Computed values

| compound | symmetry | case | functional | volume [Å³ per atom] | experimental value |
|---|---|---|---|---|---|
| BaSrZrTiO6 | F-43m | uniaxial strain ∥ [001]: +3% | rigid-ion Morse (force field) | 14 | - |
| Ge7Se6Te | C2/m | at 1.5 GPa | GAM | 26 | - |
| AlNbRu4Co2 | Pmm2 | - | GGA-PBEsol | 13 | - |
| MgCd2ZnTe4 | R3m | ordered R3m structure with 30% unlike-atom pairs | PET-OMat-S (machine-learned potential) | 34 | - |
| BeZnPb2As4 | Ama2 | - | r²SCAN | 25 | - |
| AuGeSb | F-43m | +1% uniaxial strain along [110] | r²SCAN | 23 | - |
| L21 Ni2CuSn | - | uniaxial strain ∥ [001]: +0.75% | r²SCAN | 13 | unstrained Ni2CuSn (Fm-3m): volume = 13.05 Å³/atom (diffraction) |
| Ni5Sn | C2/m | - | MACE-MPA-0 (machine-learned potential) | 12 | - |
| CoNiV2As4 | P-3m1 | - | r²SCAN | 15 | - |
| Hf4Co2NiPt | Pm | - | GGA-PBEsol | 16 | - |
| Si2S3Se | P-1 | ordered P-1 structure with 0% unlike-atom pairs | r2SCAN+D3(BJ) | 25 | - |
| C16H22Br6F2As2Sn | P-1 | - | rVV10 | 14 | - |